First-principles data

Calculations on cubic GaAs (+2% equibiaxial strain in (110), other strain components zero) with GFN1-xTB (tight binding) (remark: without LO-TO splitting) yield a highest optical phonon frequency at Γ of 202 cm⁻¹. Experimentally, unstrained GaAs (F-43m) has a highest zone-centre phonon of 269.1 cm⁻¹ (polycrystal, 295 K, micro-Raman).

With RPBE, we obtain for CoNi2Si6 [#71] (+1.5% equibiaxial strain in (001), other strain components zero) a N(E_F) of 0.157 states/eV per atom.

With SevenNet-l3i5 (machine-learned potential), we obtain for δ-WN [P-6m2] (-0.8% biaxial strain in the (0001) plane) a strain energy of 2.610 meV/atom and an average in-plane normal stress (+ tensile, − compressive) of -5.085 GPa.

With PBEsol, we obtain for SiGe [Imm2] a volume of 21.3 Å3/atom.